Simulation summary

compound & symmetry & case & functional & remark & result & measured \\
\hline
MgV2O4 & I41/amd & under an applied pressure of 10 GPa & DFT-PBEsol & - & largest single-site spin moment (m_max) 1.485 μ_B & MgV2O4 (I41/amd) at ambient pressure: ordered moment = 0.7 μB (for V, neutron diffraction) \\
AuCu2Ag & P4/mmm & - & DFT-PBEsol & without LO-TO splitting & top zone-centre optical mode 211 cm^-1 & - \\
PdNiSn4 & P4/mmm & - & SevenNet-l3i5 (machine-learned potential) & without LO-TO splitting & top zone-centre optical mode 123 cm^-1 & - \\
C18H14O2Se2 & P-1 & constrained to the C18H14O2S2 lattice & r2SCAN+D3(BJ) & - & mean nearest-neighbour distance 1.173 Å; ⟨dNN⟩ (Se site, 2-fold coordination) 1.871 Å & - \\
Fe11Si & Cmmm & NSP calculation & DFT-r2SCAN & - & calculated Eg 0.00 eV & - \\
Ti5Co4Al & P4/mmm & - & DFT-r2SCAN & - & calculated density 5.993 g/cc; mean nearest-neighbour distance 2.606 Å; lattice parameter a 2.998 Å; unit-cell parameter c 15.47 Å; ⟨dNN⟩ (Co site, 14-fold coordination) 2.773 Å & - \\
In2PbCl2Br2 & C2/m & - & r2SCAN+rVV10 & - & formation enthalpy -1.08 eV per atom & - \\
sodium hexafluorotantalate (NaTaF6) & R-3m & - & DFT-r2SCAN & - & formation enthalpy -3.30 eV per atom & - \\